We ran r2SCAN on trigonal Al2GaN6Sc3 (P3m1, no. 156) and found that its volumetric mass density is 3.785 g/cm³, its mean nearest-neighbour distance is 1.955 Å, its a-axis length is 3.337 Å, its unit-cell edge length c is 15.59 Å and its average of the 4 shortest interatomic distances from the Al site is 1.960 Å. We ran r2SCAN on AuNi7 (Fm-3m) and found that its volumetric mass density is 10.94 g/cm³, its mean nearest-neighbour distance is 2.536 Å, its a-axis length is 7.173 Å and its average of the 12 shortest interatomic distances from the Au site is 2.536 Å. We ran r2SCAN on trigonal CrFe2Ir9 (P-3m1, no. 164) and found that its volumetric mass density is 18.98 g/cm³, its mean nearest-neighbour distance is 2.684 Å, its a-axis length is 5.388 Å, its unit-cell edge length c is 6.590 Å, its avg. distance from Fe to its 12 NNs is 2.695 Å and its avg. distance from Cr to its 12 NNs is 2.687 Å. We ran r2SCAN on Hf2N2O (I4/mmm) and found that its volumetric mass density is 7.703 g/cm³, its mean nearest-neighbour distance is 2.021 Å, its a-axis length is 3.991 Å and its average of the 5 shortest interatomic distances from the Hf site is 2.100 Å. We ran r2SCAN on orthorhombic AuNb2V (Ama2, no. 40) and found that its volumetric mass density is 10.72 g/cm³, its mean nearest-neighbour distance is 2.617 Å, its a-axis length is 5.148 Å, its cell parameter along the b axis is 7.235 Å, its unit-cell edge length c is 7.212 Å and its average of the 12 shortest interatomic distances from the Au site is 2.863 Å. We ran r2SCAN on cubic Br3Mg3P (Pm-3m, no. 221) and found that its volumetric mass density is 3.572 g/cm³, its mean nearest-neighbour distance is 2.713 Å, its a-axis length is 5.426 Å and its average of the 6 shortest interatomic distances from the Mg site is 2.713 Å. We ran r2SCAN on Zn2SnSiAs4 (I-4) and found that its volumetric mass density is 5.137 g/cm³, its mean nearest-neighbour distance is 2.426 Å, its a-axis length is 5.732 Å, its unit-cell edge length c is 11.36 Å and its d_avg (As site to first-shell neighbours) is 2.374 Å. We ran r2SCAN on MoCu3Zn2 (P4/mmm) and found that its volumetric mass density is 9.034 g/cm³, its mean nearest-neighbour distance is 2.578 Å, its a-axis length is 2.643 Å, its unit-cell edge length c is 10.98 Å and its average of the 12 shortest interatomic distances from the Cu site is 2.626 Å. When orthorhombic AgAs4Au2Ba4Cu (Imm2, no. 44) is calculated with r2SCAN, the volumetric mass density is 7.228 g/cm³, the mean nearest-neighbour distance is 2.866 Å, the a-axis length is 4.533 Å, the cell parameter along the b axis is 18.25 Å, the unit-cell edge length c is 7.856 Å and the avg. distance from Cu to its 3 NNs is 2.546 Å. We ran PBEsol on monoclinic InSn (C2/m, no. 12) and found that its volumetric mass density is 7.427 g/cm³, its mean nearest-neighbour distance is 3.289 Å, its a-axis length is 5.791 Å, its cell parameter along the b axis is 3.370 Å, its unit-cell edge length c is 5.650 Å and its cell angle beta (conventional cell) is 108.7 °. We ran r2SCAN on monoclinic BaSn2Te3 (C2/c, no. 15) and found that its volumetric mass density is 5.085 g/cm³, its mean nearest-neighbour distance is 3.004 Å, its a-axis length is 6.759 Å, its cell parameter along the b axis is 15.31 Å, its unit-cell edge length c is 9.878 Å and its cell angle beta (conventional cell) is 104.5 °. We ran r2SCAN on Zr4AgAl3 (Pmmm) and found that its volumetric mass density is 5.919 g/cm³, its mean nearest-neighbour distance is 2.991 Å, its a-axis length is 4.172 Å, its cell parameter along the b axis is 4.314 Å, its unit-cell edge length c is 8.631 Å and its average of the 8 shortest interatomic distances from the Zr site is 3.000 Å. We ran HSE06 on rhombohedral Mg3Se7Zn4 (R3, no. 146) and found that its volumetric mass density is 4.293 g/cm³, its mean nearest-neighbour distance is 2.492 Å, its a-axis length is 10.87 Å, its unit-cell edge length c is 10.07 Å and its average of the 4 shortest interatomic distances from the Mg site is 2.567 Å. We ran HSE06 on rhombohedral Cl6KRb2Sc (R-3, no. 148) and found that its volumetric mass density is 2.420 g/cm³, its mean nearest-neighbour distance is 2.722 Å, its a-axis length is 7.822 Å, its unit-cell edge length c is 18.18 Å, its avg. distance from K to its 6 NNs is 3.082 Å and its avg. distance from Rb to its 6 NNs is 3.426 Å. We ran PBEsol on tetragonal CuEuFS (P4/nmm, no. 129) and found that its volumetric mass density is 7.092 g/cm³, its mean nearest-neighbour distance is 2.413 Å, its a-axis length is 3.839 Å, its unit-cell edge length c is 8.469 Å and its average of the 8 shortest interatomic distances from the Cu site is 2.549 Å. As measured, it has a = 3.949, c = 8.642 Å (diffraction). When monoclinic O7S5Sc8 (C2, no. 5) is calculated with r2SCAN, the volumetric mass density is 3.236 g/cm³, the mean nearest-neighbour distance is 2.177 Å, the a-axis length is 9.798 Å, the cell parameter along the b axis is 6.689 Å, the unit-cell edge length c is 10.64 Å and the cell angle beta (conventional cell) is 111.5 °. When PdCd2 (I4/mcm) is calculated with PBEsol, the volumetric mass density is 9.603 g/cm³, the mean nearest-neighbour distance is 2.751 Å, the a-axis length is 6.371 Å, the unit-cell edge length c is 5.645 Å and the average of the 15 shortest interatomic distances from the Cd site is 3.203 Å. When rhombohedral RbRhTe2 (R3m, no. 160) is calculated with r2SCAN, the volumetric mass density is 6.223 g/cm³, the mean nearest-neighbour distance is 2.930 Å, the a-axis length is 4.121 Å, the unit-cell edge length c is 24.14 Å and the average of the 3 shortest interatomic distances from the Te site is 2.706 Å. When rhombohedral As2CaGa2 (R-3m, no. 166) is calculated with r2SCAN, the volumetric mass density is 4.762 g/cm³, the mean nearest-neighbour distance is 2.582 Å, the a-axis length is 3.991 Å, the unit-cell edge length c is 24.98 Å and the average of the 4 shortest interatomic distances from the Ga site is 2.499 Å. In the lab, As2CaGa2 (trigonal) shows a density of 4.793 g/cm³ (200 K, calculated from X-ray cell). When Heusler ZrPd2Al (Fm-3m) is calculated with r2SCAN, the volumetric mass density is 8.299 g/cm³, the mean nearest-neighbour distance is 2.781 Å, the a-axis length is 6.423 Å and the average of the 8 shortest interatomic distances from the Al site is 2.781 Å. Measurements on ZrPd2Al (Fm-3m) find a = 6.406 Å (L2_1 Heusler, polycrystal, powder XRD). We ran r2SCAN on CsRbCd2P2 (P4mm) and found that its volumetric mass density is 4.814 g/cm³, its mean nearest-neighbour distance is 2.995 Å, its a-axis length is 4.545 Å, its unit-cell edge length c is 8.434 Å and its average of the 4 shortest interatomic distances from the P site is 2.738 Å. When rhombohedral AsCaLaS (R3m, no. 160) is calculated with r2SCAN, the volumetric mass density is 4.410 g/cm³, the mean nearest-neighbour distance is 2.984 Å, the a-axis length is 4.267 Å, the unit-cell edge length c is 20.48 Å and the average of the 6 shortest interatomic distances from the S site is 3.009 Å. We ran r2SCAN on Sr3Be3Sb2AsH3 (R3) and found that its volumetric mass density is 4.638 g/cm³, its mean nearest-neighbour distance is 1.955 Å, its a-axis length is 7.203 Å, its unit-cell edge length c is 14.62 Å, its avg. distance from As to its 3 NNs is 2.331 Å and its avg. distance from Sb to its 3 NNs is 2.539 Å. When cubic Cr2Pt (Fd-3m, no. 227) is calculated with PBEsol, the volumetric mass density is 13.39 g/cm³, the mean nearest-neighbour distance is 2.494 Å, the a-axis length is 6.669 Å and the average of the 16 shortest interatomic distances from the Pt site is 2.796 Å.